{"compound": "MnZn3Se4", "space_group": "No. 215", "method": "DFT (r2SCAN)", "net magnetic moment μ [μ_B/atom]": 0.00}
{"compound": "FeK2O4", "space_group": "No. 164", "method": "DFT (r2SCAN)", "net magnetic moment μ [μ_B/atom]": 0.00}
{"compound": "LiCr5S8", "space_group": "F-43m", "method": "DFT (r2SCAN)", "highest magnetic moment on any atom [μB]": 3.04, "magnetic polarization J [T]": 0.69, "magnitude of the spin polarization at the Fermi level [%]": 100, "min(E_non-FM) − EFM [meV per magnetic atom]": 25}
{"compound": "TbNaO2", "space_group": "No. 166", "method": "DFT (r2SCAN)", "remark": "4f moments left out", "net magnetic moment μ [μ_B/atom]": 0.00}
{"compound": "K3As7", "space_group": "No. 1", "method": "r2SCAN+rVV10", "density ρ [g/cm3]": 3.27, "decomposition energy (negative if stable) [meV/atom]": 54, "energy of cohesion [eV/atom]": 2.81}
{"compound": "YbNa3F6", "space_group": "No. 163", "method": "DFT (r2SCAN)", "density ρ [g/cm3]": 3.99, "decomposition energy (negative if stable) [meV/atom]": 57, "energy of cohesion [eV/atom]": 4.44}
{"compound": "Cu2NaF6", "space_group": "No. 15", "method": "DFT (r2SCAN)", "density ρ [g/cm3]": 4.39, "decomposition energy (negative if stable) [meV/atom]": 28, "energy of cohesion [eV/atom]": 3.60}
{"compound": "CsPbF3", "space_group": "R3c", "method": "derived from G0W0@HSE06", "ΔEg (G₀W₀ − HSE06) [eV]": 1.89}
{"compound": "CdEu4S5", "space_group": "No. 87", "method": "DFT-PBE", "volume per atom [Å^3/atom]": 25.1}
{"compound": "ULi4K2O6", "space_group": "No. 164", "method": "the RPA on the volume (on PBEsol's orbitals)", "equilibrium volume V0 within the random phase approximation (RPA) [Å^3/atom]": 13.63, "experiment": "volume 13.64 Å³/atom (diffraction)"}
{"compound": "RbTlFe2O4", "space_group": "R-3", "system": "transition: Néel", "method": "r2SCAN+U fit to orders", "Weiss temperature θ from a fit to spin-configuration energies [K]": -1353, "spin-wave bandwidth from exchange constants fitted to magnetic orderings [meV]": 132, "spin-wave speed c from a spin model fitted to the energies of magnetic orderings [km s⁻¹]": 44.9}
{"compound": "OsNaO3", "space_group": "No. 167", "method": "r2SCAN, from the elastic constants", "longitudinal sound velocity vl (polycrystalline average) [km s⁻¹]": 6.14, "polycrystalline shear wave velocity vs [km s⁻¹]": 3.31, "ΘD (elastic) [K]": 491, "experiment": "OsNaO3 (Pnma): Debye temperature 462 K (from the low-temperature heat capacity, on a compressed powder)"}
{"compound": "SrI2", "space_group": "No. 14", "method": "vdW-DF3-opt2", "density ρ [g/cm3]": 4.65, "decomposition energy (negative if stable) [meV/atom]": -616, "experiment": "SrI2 (Pbca): density 4.55 g/cm³"}
{"compound": "ordered Rb1.5Li0.5BeF4", "space_group": "No. 164", "method": "hybrid DFT (HSE06)", "theoretical smallest direct band-gap energy Eg,dir [eV]": 9.50}
{"compound": "TaTlSI4", "space_group": "No. 5", "method": "hybrid DFT (HSE06)", "theoretical smallest direct band-gap energy Eg,dir [eV]": 2.11}
{"compound": "ScB2C2", "space_group": "No. 55", "method": "DFT-PBE", "G [GPa]": 152.2, "modulus of elasticity [GPa]": 361}